formula & symmetry & case & method & calculated band-gap energy [eV] & expt. \\
\hline
Au1 Br6 In1 K2 & Fm$\bar{3}$m, cubic & - & r2SCAN+D3(BJ) & 0.0 & - \\
Bi1 Na1 O6 Zr2 & R3, rhombohedral & -2% (10$\bar{1}$0) biaxial strain & DFT-PBEsol & 3.0 & - \\
Al1 Fe6 N2 Sb1 & I$\bar{4}$2m, tetragonal & constrained to the Fe$_6$AlAsN$_2$ lattice & DFT-PBE & 0.0 & - \\
Mo1 S4 W1 & Pmma, orthorhombic & pressurized to 4 GPa & hybrid DFT (HSE06) & 1.1 & Mo1 S4 W1 (alloy, P63/mmc) at ambient pressure: band gap = 1.4 eV (photoluminescence at ambient conditions) \\
NaLaSn2O6 & Fm-3m & at 12 GPa & DFT-PBEsol & 2.1 & - \\
CoZnO2 & P-4m2 & - & AM05 & 0.0 & - \\
TiSiO4 & Cmmm & - & GW (G₀W₀@LDA) & 2.8 & - \\
GeF2 & P42/mnm & - & DFT-PBE & 3.0 & - \\
Ge5 N8 Si1 & I$\bar{4}$, tetragonal & biaxially strained by +1.5% in the (001) plane, cell otherwise fixed & LAK & 2.6 & - \\
TiNi & P4/nmm & - & DFT (LDA) & 0.0 & TiNi (austenite, Pm-3m): band gap = 0 eV (metallic, no gap) \\
Ga1 In1 Se1 Te1 & - & two-dimensional crystal & DFT (r2SCAN) & 2.2 & - \\
K5PS4Cl2 & Amm2 & on the lattice of Ag5PS4Cl2 & LAK & 3.0 & - \\
Ba2 O6 Sn1 Ti1 & Fm$\bar{3}$m, cubic & -1% uniaxial strain parallel to [001] & DFT-PBEsol & 2.9 & - \\
γ-InSe & R3m & at 3 GPa & DFT (LDA) & 0.3 & InSe (layered bulk crystal, polytype not specified, R3m) at ambient pressure: band gap = 1.35 eV (optical transmission) \\
β-Si$_3$N$_4$ & - & - & RPBE+D3 & 4.3 & Si3N4 (amorphous): band gap = 5.0 eV (approximate value) \\
Al1 In1 O3 & Cc, monoclinic & -1.5% uniaxial strain parallel to [010] & HSE06@PBE & 3.8 & - \\
Ga2Al5As5Sb2 & R3m & - & hybrid DFT (HSE06) & 0.9 & - \\
GaAlAsSb & R3m & - & GW (G₀W₀@PBEsol) & 1.1 & - \\
C1 Ca1 N2 & R$\bar{3}$m, rhombohedral & - & PBE0@PBE & 5.6 & - \\
Bi1 S3 Sb1 & R3m, rhombohedral & - & GW (G₀W₀@PBE) & 0.6 & - \\
O1-NiO$_2$ & - & - & hybrid DFT (HSE06) & 2.4 & - \\
Ag1 Cu1 Pd1 Sn1 & F$\bar{4}$3m, cubic & constrained to the AgCuNiSn lattice & DFT (r2SCAN) & 0.0 & - \\
Ga2 Li2 Sr1 & I4/mmm, tetragonal & +2% (001) biaxial strain & DFT-PBEsol & 0.0 & - \\
Mo3 S8 W1 & Cm, monoclinic & uniaxial ε_[001] = +1.5%, ε$_⊥$ = 0 & HSE03 & 1.2 & - \\